First-principles data

monoclinic ordered Ba0.5Sr0.5Al4 in C2/m, no. 12, neutral Al vacancy (site 1 of 3), 30-site supercell / HSEsol / maximum local spin moment: 0.063 Bohr magnetons
monoclinic VTi2HfO8 in Pm, no. 6 / SCAN / maximum local spin moment: 0.962 Bohr magnetons
trigonal ordered InAs0.5Sb0.5 in P3m1, no. 156, neutral antisite Sb on the In sublattice (next to 1 As and 3 Sb), 36-site supercell / LDA / maximum local spin moment: 0.000 Bohr magnetons
rhombohedral CoLiCs2F6 in R-3m, no. 166 / r2SCAN / maximum local spin moment: 3.116 Bohr magnetons
trigonal AlGa2P3 in P3m1, no. 156, Ga-site Fe (site 1 of 2), 1 in every 8 substituted / PBEsol / maximum local spin moment: 2.431 Bohr magnetons
tetragonal MnCsSb in P4/nmm, no. 129 / PBEsol / maximum local spin moment: 3.780 Bohr magnetons [experiment: ordered moment = 4.31 μB (powder, for Mn, 10 K, neutron diffraction)]
wurtzite GaN in P63mc, Mn substituting for Ga, 1 in 18 / PBE / maximum local spin moment: 3.610 Bohr magnetons
spinel ZnCr2S4 in Fd-3m / PBEsol / maximum local spin moment: 2.719 Bohr magnetons
scheelite-type ReNaO4, O-site N, 12.5% N substitution / r2SCAN (remark: doubtful) / maximum local spin moment: 0.524 Bohr magnetons
WV2MoO10 in P-4, sheet, 1 layer / PBE+D3(BJ) / maximum local spin moment: 0.886 Bohr magnetons
GeSSe, neutral Se vacancy in a sheet, with -1% equibiaxial in-plane strain applied to a 36-atom cell / HSE06 / maximum local spin moment: 0.000 Bohr magnetons
monoclinic MnTi2Ca2O8(110) surface in C2/m, no. 12, t_film = 15.6 Å / optB88-vdW / maximum local spin moment: 2.679 Bohr magnetons
NaMnSb in P4/nmm / PBEsol / maximum local spin moment: 3.561 Bohr magnetons [experiment: ordered moment = 4.08 μB (for Mn, at 24 K, by neutron diffraction)]
Mg2Fe2Cl2I5Br, sheet / LAK / maximum local spin moment: 3.549 Bohr magnetons
V2ClF2Br3, 2D form / WC / maximum local spin moment: 1.972 Bohr magnetons
tetragonal CdHgLuEu in I-4m2, no. 119 / PBE / maximum local spin moment: 6.552 Bohr magnetons / mixing enthalpy with respect to Fm-3m Eu2HgCd and Fm-3m Lu2HgCd: 34.83 meV/atom
monoclinic V2CoO6 in C2/m, no. 12 / PBEsol / maximum local spin moment: 2.318 Bohr magnetons [experiment: ordered moment = 4.77 μB (for Co, including a large orbital part, at 4 K, by neutron diffraction, on a powder)]
beta-TaNO, Ta-site Mo, 1 in every 8 substituted / PBE (remark: doubtful) / maximum local spin moment: 0.449 Bohr magnetons
tetragonal ordered Hf0.25Zr0.75O2 in P-4m2, no. 115, Zr-site La (site 1 of 2), 8.33% La substitution / PW91 / maximum local spin moment: 0.076 Bohr magnetons
rhombohedral CrCuS2(11-20) surface in R3m, no. 160, t_film = 5.2 Å / r2SCAN / maximum local spin moment: 3.270 Bohr magnetons
rhombohedral ordered Mg0.75Zn0.25O in R-3m, no. 166, neutral Mg vacancy (site 1 of 2), 32-site supercell / PBEsol / maximum local spin moment: 0.239 Bohr magnetons
BAs, As-site C in a sheet, 1 in every 16 substituted / r2SCAN / maximum local spin moment: 0.021 Bohr magnetons
SiGe3N4O2 in P1, neutral N vacancy (site 1 of 4), 30-atom cell / PW91 / maximum local spin moment: 0.347 Bohr magnetons
GeSb2Se2Te2, Te-site P (3-fold site) in a sheet, 1 in every 8 substituted / HSE06 / maximum local spin moment: 0.169 Bohr magnetons